First-principles data

Zr₂BaF₁₀ [C2/c]; r2SCAN meta-GGA; C44 10.0 GPa; C55 47.0 GPa; C66 18.5 GPa; C15 -10.0 GPa; C25 -5.3 GPa; C35 -9.7 GPa
Cd₂MgTe₃ [Cc]; r²SCAN+rVV10; C11 62.6 GPa; C12 32.1 GPa; C13 28.5 GPa; C22 62.7 GPa; C23 28.5 GPa; C33 66.7 GPa
RhRuNi₂ [I4̄m2]; r2SCAN meta-GGA; C11 375 GPa; C12 235 GPa; C13 203 GPa; C33 424 GPa; C44 174 GPa; C66 194 GPa
Al₄Sc₂Sr₆O₁₅ [C2]; r2SCAN meta-GGA; C11 191 GPa; C12 59.2 GPa; C13 91.4 GPa; C22 218 GPa; C23 67.5 GPa; C33 202 GPa
Fe₂VNbSb₂ [Pm]; r2SCAN meta-GGA; C44 52.3 GPa; C55 54.2 GPa; C66 105 GPa; C15 0.0 GPa; C25 -1.3 GPa; C35 -1.0 GPa
NbMnRh2 [P4/mmm]; r2SCAN meta-GGA; C11 278 GPa; C12 146 GPa; C13 187 GPa; C33 317 GPa; C44 91.7 GPa; C66 98.9 GPa
MgGeO₃ [P2₁/m]; r²SCAN+rVV10; C11 225 GPa; C12 41.4 GPa; C13 39.4 GPa; C22 312 GPa; C23 9.1 GPa; C33 65.1 GPa
Zn₂Ag₄Mg₃ [C2/m]; r2SCAN meta-GGA; C11 137 GPa; C12 60.1 GPa; C13 39.6 GPa; C22 136 GPa; C23 39.9 GPa; C33 157 GPa
Au₂Pd₃V [Cmmm]; r2SCAN meta-GGA; C44 70.9 GPa; C55 77.1 GPa; C66 68.7 GPa
ordered ZnGa₀.₅Al₁.₅ [C2/m]; r2SCAN meta-GGA; C44 20.9 GPa; C55 23.3 GPa; C66 22.5 GPa; C15 -8.4 GPa; C25 1.5 GPa; C35 2.1 GPa
ZnPtY₂ [P2₁/m]; r2SCAN meta-GGA; C11 114 GPa; C12 74.0 GPa; C13 68.7 GPa; C22 122 GPa; C23 68.4 GPa; C33 89.0 GPa
SnLa₂Si₂ [Cmmm]; r2SCAN meta-GGA (remark: elastically unstable); C11 122 GPa; C12 38.6 GPa; C13 66.4 GPa; C22 105 GPa; C23 32.3 GPa; C33 114 GPa
Zr5NbC6 [C2/m]; r2SCAN meta-GGA; C46 9.7 GPa
Ca3AlN3 [P21/c]; r2SCAN meta-GGA; C46 10.3 GPa
GaSbO₃ [R3̄]; r²SCAN+rVV10; C15 -4.3 GPa
Ag; r2SCAN meta-GGA; C11 124 GPa; C12 92.7 GPa; C44 44.7 GPa; vs experiment: C11 = 124 GPa (single crystal, 300 K), C12 = 93.7 GPa (single crystal, 298 K), C44 = 43.7 GPa (single crystal, 293 K, isothermal)